Simulation summary

## Cs3RbIr2Cl2Br10 (space group Pmm2), at 4 GPa
SevenNet-l3i5 (machine-learned potential) results
mean atomic volume: 28.5 Å³ per atom

## S (space group I4/mmm)
rVV10 results
mean atomic volume: 23.1 Å³ per atom
expt.: S (Fddd): volume 25.76 Å³/atom (298 K, diffraction)

## Pb2ZnGe2O7 (space group P-421m)
MACE-MPA-0 (machine-learned potential) results
mean atomic volume: 15.9 Å³ per atom

## Y2CoPdC (space group P4/mmm), under biaxial strain of +1% in the (001) plane
DFT (r2SCAN) results
mean atomic volume: 17.9 Å³ per atom

## Ti5MoCo4 (space group P4/mmm), under biaxial strain of +1.5% in the (001) plane
DFT (r2SCAN) results
mean atomic volume: 13.7 Å³ per atom

## C10H3Br2Cl2IN2 (space group P1)
rVV10 results
mean atomic volume: 16.3 Å³ per atom
expt.: volume 16.71 Å³/atom (110 K, diffraction)

## antifluorite Mg2C, -2% uniaxial deformation along [111]
PBEsol+D3(BJ) results
mean atomic volume: 12.7 Å³ per atom

## Cs3SnSb3 (space group Cm)
MACE-MPA-0 (machine-learned potential) results
mean atomic volume: 45.8 Å³ per atom